{"formula": "TaNb2O6", "sg": "P42/mnm", "xc": "DFT (r2SCAN)", "calculated electronic band gap [eV]": 0.00}
{"formula": "SrLa₂S₂F₄", "sg": "No. 139", "xc": "DFT (r2SCAN)", "calculated electronic band gap [eV]": 2.23}
{"formula": "ScAl(BO₃)₂", "sg": "No. 148", "xc": "DFT (r2SCAN)", "calculated electronic band gap [eV]": 4.97}
{"formula": "GaTaO₄", "sg": "No. 12", "xc": "DFT (r2SCAN)", "calculated electronic band gap [eV]": 4.27, "measured": "GaTaO4 (P2/c): band gap 4.61 eV (powder, diffuse reflectance)"}
{"formula": "BaCoTeO5", "sg": "C2/c", "xc": "r2SCAN+U", "calculated electronic band gap [eV]": 1.91}
{"formula": "MgZn₂Te₃", "sg": "No. 9", "xc": "r2SCAN+rVV10", "calculated electronic band gap [eV]": 2.17}
{"formula": "BaHfV₂O₈", "sg": "No. 164", "xc": "DFT (r2SCAN)", "calculated electronic band gap [eV]": 3.54}
{"formula": "alpha-Eu₂GeS₄", "xc": "DFT (r2SCAN)", "calculated electronic band gap [eV]": 0.35}
{"formula": "marcasite-type OsP₂", "xc": "DFT (r2SCAN)", "calculated electronic band gap [eV]": 0.90, "measured": "band gap 1.2 eV (powder, 300 K, optical reflectance)"}
{"formula": "Pb₂ZrTiO₆", "sg": "No. 99", "xc": "DFT (r2SCAN)", "calculated electronic band gap [eV]": 2.09}
{"formula": "inverse spinel MgIn₂O₄", "sg": "No. 74", "xc": "DFT (r2SCAN)", "calculated electronic band gap [eV]": 2.01}
{"formula": "ordered MgTe₀.₇₅S₀.₂₅", "sg": "No. 25", "xc": "r2SCAN+rVV10", "calculated electronic band gap [eV]": 2.32}
{"formula": "Cd3ZnO4", "sg": "Pmn21", "xc": "DFT (r2SCAN)", "calculated electronic band gap [eV]": 0.27, "measured": "Cd3ZnO4 (alloy, Fm-3m): optical gap 2.8 eV"}
{"formula": "Ta3Sn", "sg": "Pm-3n", "xc": "DFT (r2SCAN)", "calculated electronic band gap [eV]": 0.00, "measured": "band gap 0 eV (A15, a metal, no gap)"}
{"formula": "Li₂Fe(SO₄)₂", "sg": "No. 14", "xc": "r2SCAN+U", "calculated electronic band gap [eV]": 3.48}
{"formula": "La₂MnGaO₆", "sg": "No. 14", "xc": "r2SCAN+U", "calculated electronic band gap [eV]": 1.05}
{"formula": "Y₃IrO₇", "sg": "No. 11", "xc": "DFT (r2SCAN)", "calculated electronic band gap [eV]": 0.46}
{"formula": "ordered ZnTe₀.₅Se₀.₅", "sg": "No. 160", "xc": "r2SCAN+rVV10", "calculated electronic band gap [eV]": 1.03, "measured": "ZnTe0.5Se0.5 (alloy, F-43m): band gap 2.12 eV"}
{"formula": "KHg₂O₂I", "sg": "No. 180", "xc": "r2SCAN+rVV10", "calculated electronic band gap [eV]": 2.15}
{"formula": "BiS2", "sg": "C2/m", "xc": "r2SCAN+rVV10", "calculated electronic band gap [eV]": 1.33, "measured": "BiS2 (monoclinic high-pressure phase, C2/m): band gap 1.1 eV (powder, UV-Vis-NIR spectroscopy)"}
{"formula": "saltonseaite (K3NaMnCl6)", "sg": "R-3c", "xc": "r2SCAN+U+rVV10", "calculated electronic band gap [eV]": 4.76}
{"formula": "SrSb₂F₁₂", "sg": "No. 2", "xc": "r2SCAN+rVV10", "calculated electronic band gap [eV]": 5.73}
{"formula": "Cu₂GaBSe₄", "sg": "No. 82", "xc": "DFT (r2SCAN)", "calculated electronic band gap [eV]": 1.29}
{"formula": "La₃Ga₃Al₂SnO₁₄", "sg": "No. 150", "xc": "DFT (r2SCAN)", "calculated electronic band gap [eV]": 4.49}
{"formula": "6H-BaCrO₃", "xc": "r2SCAN+U", "calculated electronic band gap [eV]": 0.00}
{"formula": "K2AlF5", "sg": "P4/mmm", "xc": "DFT (r2SCAN)", "calculated electronic band gap [eV]": 7.44}
{"formula": "Ba₂IrO₃", "sg": "No. 71", "xc": "DFT (r2SCAN)", "calculated electronic band gap [eV]": 0.00}
{"formula": "EuIr₂P₂", "sg": "No. 154", "xc": "DFT (r2SCAN)", "calculated electronic band gap [eV]": 0.29}
{"formula": "CsGdS₂", "sg": "No. 166", "xc": "r2SCAN+rVV10", "calculated electronic band gap [eV]": 2.46}
{"formula": "LaIrO₃", "sg": "No. 62", "xc": "DFT (r2SCAN)", "calculated electronic band gap [eV]": 1.10}
{"formula": "Sm₂Mo₂C₃", "sg": "No. 12", "xc": "DFT (r2SCAN)", "remark": "4f levels left out", "calculated electronic band gap [eV]": 0.00}
{"formula": "Ba₃SrMg₄F₁₆", "sg": "No. 8", "xc": "DFT (r2SCAN)", "calculated electronic band gap [eV]": 7.80}